crystal & space group & system & method & theoretical bandgap [eV] & measured \\
\hline
1T-TiTe$_2$ & P$\bar{3}$m1, trigonal & - & r2SCAN+D3(BJ)-ATM & 0.00 & band gap 0 eV (metallic, no gap) \\
NiSi & - & slab model of the (001) surface, ca. 11 Å thick, outermost nickel exchanged for platinum & optB88-vdW & 0.00 & - \\
In5GaN6 & P31m & (10-10) surface, 5.2 Å film & optB88-vdW & 0.22 & - \\
MgZnTe$_2$ & P3m1, trigonal & - & LDA & 1.15 & - \\
gamma-MoC & P-6m2 & (11-20) surface, 8.7 Å film & WC & 0.00 & bulk MoC (phase not stated): band gap 0 eV (a metal, no gap) \\
Ga$_2$SeS & Cm, monoclinic & ultrathin sheet, N = 2 layers & PBE0@PBE & 3.22 & - \\
Cr$_2$MoB$_{12}$ & Immm, orthorhombic & - & PBEsol & 0.00 & - \\
Ge$_2$SSe & Pmc2$_1$, orthorhombic & ultrathin sheet, N = 2 layers & HSE06@PBE & 1.83 & bulk Ge2SSe (alloy, Pnma): band gap 1.38 eV (polarised absorption and photoreflectance) \\
InGaAs$_2$ & C2, monoclinic & - & PBEsol & 0.00 & Ga0.5In0.5As (alloy, F-43m): band gap 0.81 eV \\
ScB$_2$N$_3$ & C2/m, monoclinic & (100)-oriented surface, 15.9 Å thick film & LDA & 0.00 & - \\
Si$_3$C$_2$Ge & Imm2, orthorhombic & (100)-oriented surface, 4.8 Å thick film & PBE & 0.00 & - \\
Sb2O2BrI & P4mm & sheet, 1 layer & PBE+D3(BJ) & 1.23 & - \\
LuScSbBi & R3m, rhombohedral & - & LDA & 0.00 & - \\
Sb$_4$Se$_3$S$_3$ & P2/m, monoclinic & ultrathin sheet, 1 layer thick & PBE+D3(BJ) & 0.60 & Sb4Se3S3 (alloy, Pnma): band gap 1.33 eV (nanostructure, optical absorption) \\
TlGaS2 & P3m1 & sheet, 2 layers & HSE06@PBE & 1.19 & bulk TlGaS2 (monoclinic layered, C2/c): band gap 2.55 eV (10 K) \\
diamond cubic Si & - & (111)-oriented surface, slab thickness 15.7 Å, H-passivated & PBE0@PBE & 2.15 & bulk Si (diamond, Fd-3m): band gap 1.14 eV (298 K) \\
PtRu$_2$GaAl$_2$ & Cmmm, orthorhombic & (100)-oriented surface, 6.4 Å thick film & r2SCAN+rVV10+SOC & 0.00 & - \\
CrGeTe$_2$ & - & slab model of the (10$\bar{1}$0) surface, around 11 Å in thickness, indices relative to the ordered structure's axes, outermost Te exchanged for S & PBEsol & 0.00 & - \\
Al$_{2}$GaInN$_{4}$ & P3m1, no. 156 & - & HSE06@PBE & 2.27 & - \\
NiAl$_3$ & P2$_1$/m, monoclinic & (010)-oriented surface, 7.2 Å thick film & PBE & 0.00 & bulk NiAl3 (Pnma): band gap 0 eV (metallic, no gap) \\
InGaAlN$_3$ & P2$_1$, monoclinic & (001)-oriented surface, 4.9 Å thick film & HSE06@PBE & 2.43 & - \\
Sc$_3$In$_2$N$_5$ & - & slab model of the (100) surface, roughly 9 Å in thickness, a {211} face of the cubic parent, outermost scandium substituted with aluminum & PW91 & 0.29 & - \\
SnSi$_2$O$_6$ & C2, monoclinic & - & HSE06@PBE & 5.22 & - \\
rock salt SnSe & Fm$\bar{3}$m, cubic & (001)-oriented surface, 12.1 Å thick film & HSE06 & 0.85 & bulk SnSe (phase not stated): band gap 0.9 eV (indirect, bulk) \\
Ga3AsP2O12 & C2 & - & PBE0@PBE & 6.50 & - \\
Ga$_2$TeSe & P6$_3$mc, hexagonal & - & PBE+D3(BJ) & 0.32 & GaTe0.5Se0.5 (alloy, monoclinic, C2/m): band gap 1.8 eV (nanostructure, photoluminescence) \\
low cristobalite (SiO$_2$) & - & (001)-oriented surface, 8.8 Å thick film & HSE06@PBE & 5.48 & bulk SiO2 (phase not stated): band gap 9.0 eV (300 K) \\
Ga4PN2As & Amm2 & - & LDA & 0.00 & - \\
YTiGe & P4/nmm & - & r²SCAN & 0.00 & - \\
MgZn$_2$O$_3$ & Cm, monoclinic & - & PBE0 & 3.74 & MgZn2O3 (alloy, P63mc): band gap 3.99 eV (film, optical transmission) \\
ScInN$_2$ & R$\bar{3}$m, rhombohedral & - & vdW-DF-C09 & 1.83 & - \\
Cd$_3$ZnTe$_4$ & P$\bar{4}$3m, cubic & - & HSE06 & 1.46 & - \\